Computed values

- LaTaN2O (space group Fmmm), +1.5% biaxial strain in the (001) plane, other dimensions held: HSE06 calculated min. direct gap 1.565 eV, reciprocal of the direction-averaged inverse hole effective mass 1.888 m_e, elastic strain energy 8.637 meV/atom, average of the two in-plane principal stresses (tension taken as positive) 7.194 GPa [observed: unstrained LaTaN2O (alloy, Imma): band gap = 2.0 eV (optical measurement)]
- GaYZn (space group #44), -3% strain along [001], no Poisson relaxation: PBEsol calculated electronic band gap 0.00 eV
- CaBeSbH (space group P3m1): HSE06 formation energy from the elements -0.63 eV/atom
- ZnTe (space group F-43m): r²SCAN+SOC calculated min. direct gap 1.442 eV [observed: band gap = 2.3 eV (300 K)]
- GeO₆PbSe (space group #149): MACE-MPA-0 (machine-learned potential) (remark: without LO-TO splitting) ω_max(Γ) 646 cm^-1
- C₂CdMgN₄ (space group #166): mBEEF calculated electronic band gap 3.64 eV
- Ge3Si (space group C2/m), +1.5% uniaxial strain along [100]: PBEsol (remark: doubtful: the gap is so narrow that the bands may be inverted) reciprocal of the direction-averaged inverse hole effective mass 0.074 m_e
- A-type O₃Y₂: HSE06+BSE 589 nm refractive index with excitonic contributions included 2.164 [observed: O3Y2 (Ia-3): refractive index = 1.92 (average index)]